Formula, Symmetry, Functional, Remark, Result, measured
zircon-type YAsO₄, I4₁/amd, PET-OMAD-S (machine-learned potential), without LO-TO splitting, highest phonon wavenumber at q = 0 (without LO–TO splitting) 851 cm⁻¹, "highest zone-centre phonon = 888 cm⁻¹ (powder, Raman)"
TiAgAl₂, P4/mmm, DFT (r2SCAN), -, average volume per atom 15.9 A^3/atom, -